Within PBE, Nb1 O6 Sc1 Sn2 (P4/mmm, No. 123) is found to have a density of 5.768 g/cm^3, an average nearest-neighbor distance ⟨dNN⟩ of 2.149 angstrom, a lattice constant a of 4.069 angstrom, a c lattice constant of 8.195 angstrom and a mean bond length between the Sc site and its 6 nearest neighbours of 2.066 angstrom.
When unstrained BN (hexagonal (α-BN), P63/mmc) is measured, the band gap is 6.0 eV (approximate). wurtzite BN (under biaxial strain of +0.75% in the (0001) plane) was studied in HSE06@PBE, where its theoretical electronic band gap equals 6.67 eV.
Be2 C1 Ca1 S1 (P3m1, No. 156) (under biaxial strain of +2.4% in the (0001) plane) was studied in PBE, where its frequency of the lowest Γ-point optical mode (negative values denote imaginary frequencies) equals 168.5 cm^-1 and its average electronic part of the relative permittivity equals 7.196.
As measured, unstrained P1 Ta1 (I41md) has a highest zone-centre phonon of 411 cm⁻¹ (single crystal, Raman at room temperature). P1 Ta1 (I41md, No. 109) (uniaxial [100] strain of -3%) was studied in PET-OMAD-S (machine-learned potential) (remark: without LO-TO splitting), where its highest-frequency Γ mode without LO–TO splitting equals 399 cm^-1.
ordered Sc0.8In0.2N (R-3m, No. 166) (under biaxial strain of +1.6% in the (0001) plane, other dimensions fixed) was studied in PBE, where its average in-plane stress (tensile positive) equals 7.306 GPa.
Cd5 S6 Zn1 (C2/m, No. 12) was studied in PBE, where its atomic volume equals 20.5 Å^3/atom.
Within PBEsol, ordered Hg0.25Zn0.75S (P3m1, No. 156) (under biaxial strain of -1% in the (10-10) plane) is found to have a theoretical electronic band gap of 0.85 eV.
When Ce1 Sn3 (Pm-3m) is measured, the volume is 26.14 Å³/atom (diffraction). Ce1 Sn3 (Pm-3m, No. 221) was studied in PBEsol, where its atomic volume equals 24.9 Å^3/atom.
Experiment gives PbSe (Fm-3m) a bulk modulus of 48.5 GPa. clausthalite (PbSe) was studied in PBEsol, where its bulk modulus equals 54 GPa.
InScN2 (P3m1) was studied in HSE06, where its theoretical electronic band gap equals 1.71 eV.
Al4 Hf1 O10 Ti1 (Amm2, No. 38) (under biaxial strain of -1.2% in the (001) plane) was studied in r2SCAN, where its longest O–X distance (X = first-shell neighbor) equals 2.208 angstrom.
ordered AlP0.5As0.5 (Pmn21, No. 31) was studied in LDA, where its polycrystalline shear wave velocity equals 3.828 km s⁻¹ and its Debye temperature derived from elastic moduli equals 458.4 K.